Simulation summary

compound	symmetry	case	functional	remark	result	experimental value
Sr8Y3Cu8CrNb4O32	P1, #1	-	r2SCAN+U	the magnetic order is undecided	max. atomic moment 2.48 μ_B; magnetisation μ0M 0.05 T; energy gain of the FM state over the most stable alternative spin configuration -132 meV per magnetic atom	-
MnP-type PtGe	Pnma	-	r2SCAN+rVV10	-	enthalpy of formation -0.5 eV per atom	formation enthalpy -0.47 eV per atom (by direct synthesis calorimetry)
Bi2In2Te5 (bismuth indium telluride)	P-3m1, #164	-	r2SCAN+rVV10	-	density ρ 7.25 g/cm^3; ΔE vs. competing phases 75 meV/atom; cohesive energy (E_coh) 2.79 eV per atom; N(EF) 0.46 per eV per atom	-
BaHfSi3O9	P-6c2, #188	point defect V(O)⁰, oxygen-rich environment	r2SCAN	-	defect formation enthalpy ΔHf 5.9 eV	-
Th2ScGa2	P4/mbm	(100) surface	r2SCAN	-	surface energy σ 1.5 J/m²	-
PtTe (platinum telluride)	R-3m, #166	(0001) surface	the study of adsorption in BEEF-vdW (on RPBE's structures)	-	σ_BEEF-vdW(ΔE_ads(O)) 0.12 eV; Bayesian error estimate for the OOH adsorption energy (BEEF-vdW) 0.30 eV; BEEF-vdW ensemble uncertainty in the adsorption energy difference between O and OOH 0.20 eV	-
BaYCuTe3 (barium yttrium copper telluride)	Cmcm, #63	-	HSE06	-	p-type Fermi surface complexity factor calculated with the HSE06 hybrid functional 0.9; smallest principal hole effective mass (HSE06) 0.26 m_0; largest principal hole effective mass (HSE06) 0.75 m_0; min[E_VB1(k) − E_VB2(k)] for the top two valence bands near the VBM (HSE06) 0.10 eV; assured Nv*K* for holes (HSE06) 0.9; assured DOS mass md* for holes from HSE06 0.36 m_0	-
Mo-Rh compound MoRh3	Pm-3m, #221	-	r2SCAN	-	enthalpy of formation -0.2 eV per atom	-
La2Pd4Al3	Cmce	-	r2SCAN+rVV10	-	shear modulus 33 GPa; Young modulus 89 GPa	-
BaTi4O9 (BT4)	Pmmn, #59	-	r2SCAN+rVV10	-	total magnetic moment per atom 0.0 μ_B/atom	-
Ra3SiO5	I4/mcm, #140	-	r2SCAN	-	theoretical band gap Eg 3.9 eV	-
NbP2 (niobium diphosphide)	C2/m, #12	point defect He(i)	r2SCAN	-	change in total cell magnetisation on addition of one helium atom 0.00 μ_B	-
Al35MoN36	P3m1	-	r2SCAN	-	volume per atom 10 A^3/atom	-
Ti-Tc-Ir compound Ti2TcIr	Fm-3m, #225	(331) surface	r2SCAN+rVV10	-	surface energy σ 3.5 J/m²	-
MgTi5N6 (magnesium titanium nitride)	C2/m, #12	-	r2SCAN	-	elongation of the Wulff shape 1; Wulff shape flatness 1; average surface energy γ_avg of the Wulff particle 1.445 J/m²; formation energy of a 5 nm nanoparticle -1.707 eV per atom; equilibrium crystal shape (ECS) sphericity Ψ 0.81	-
Er3Cu3Sb4	I-43d	-	HSE06+D3	4f levels left out	theoretical direct band gap 0.77 eV	-
Heusler Pd2HfIn	-	-	r2SCAN+rVV10	-	total magnetic moment per atom 0.0 μ_B/atom	-
LiCdInSe3 (lithium cadmium indium selenide)	P21, #4	-	r2SCAN+rVV10	-	density ρ 4.88 g/cm^3; ΔE vs. competing phases 1 meV/atom; cohesive energy (E_coh) 3.21 eV per atom	-
Yb2InGe2 (ytterbium indium germanide)	P4/mbm, #127	-	r2SCAN+rVV10	-	elongation of the Wulff shape 1.16; Wulff shape flatness 1; surface area fraction of the dominant form on the equilibrium crystal shape 39 %; average surface energy γ_avg of the Wulff particle 1.112 J/m²; formation energy of a 5 nm nanoparticle -0.559 eV per atom; equilibrium crystal shape (ECS) sphericity Ψ 0.95	-
BaLaCuS3 (barium lanthanum copper sulfide)	Pnma, #62	-	HSE06	-	theoretical direct band gap 1.92 eV; theoretical band gap including spin-orbit coupling 1.92 eV	-
La2SiO4Se	Pbcm	-	an estimate of Ce³⁺'s light (PBEsol ΔSCF and a learned potential's force constants)	-	estimated Stokes shift of the Ce³⁺ emission 0.17 eV; estimated FWHM of each of the two Ce³⁺ emission bands at 300 K 169 meV	-
double perovskite Ba2MnMoO6	-	(210) surface	r2SCAN	-	surface energy σ 1.0 J/m²	-
Cd2ZnSe3 (cadmium zinc selenide)	Cc, #9	-	r2SCAN	-	hydrogenic donor binding energy 14.8 meV; donor Bohr radius 48.2 Å; static dielectric constant for point-charge screening 10.0	-
NaRh2O4 (sodium rhodium oxide)	Pnma, #62	-	PBEsol	-	density ρ 6.69 g/cm^3; N(EF) 0.66 per eV per atom	-
Fe6Ga2C (iron gallium carbide)	P4/mmm, #123	-	r2SCAN	-	elongation of the Wulff shape 1; Wulff shape flatness 1.11; surface area fraction of the dominant form on the equilibrium crystal shape 25 %; average surface energy γ_avg of the Wulff particle 2.02 J/m²; formation energy of a 5 nm nanoparticle 0.180 eV per atom; equilibrium crystal shape (ECS) sphericity Ψ 0.94	-
MgB (magnesium boride)	R-3m, #166	(0001) surface	r2SCAN+rVV10	-	E_vac − EF 4.3 eV	-
CaZn8Fe3(PO4)8	P-1	-	r2SCAN+U	the magnetic order is undecided	max. atomic moment 3.56 μ_B; magnetisation μ0M 0.22 T; energy gain of the FM state over the most stable alternative spin configuration 0.0 meV per magnetic atom	-
FeRhO4 (iron rhodium oxide)	Cmmm, #65	-	r2SCAN	-	shear modulus 84 GPa; Young modulus 219 GPa	-
KZnSb	P63/mmc	-	r2SCAN	-	total magnetic moment per atom 0.0 μ_B/atom	-
TlAl7Te16O44	P1, #1	-	r2SCAN	-	density ρ 5.17 g/cm^3; ΔE vs. competing phases 26 meV/atom; cohesive energy (E_coh) 4.40 eV per atom	-
Y2Ni4GaGe3 (yttrium nickel gallium germanide)	P-4m2, #115	-	r2SCAN+rVV10	-	elongation of the Wulff shape 1.02; Wulff shape flatness 1; surface area fraction of the dominant form on the equilibrium crystal shape 41 %; average surface energy γ_avg of the Wulff particle 1.74 J/m²; formation energy of a 5 nm nanoparticle -0.519 eV per atom; equilibrium crystal shape (ECS) sphericity Ψ 0.95	-
ilmenite-type ZnTiO3	R-3	(0001) surface	RPBE	-	H adsorption energy (RPBE) 0.93 eV	-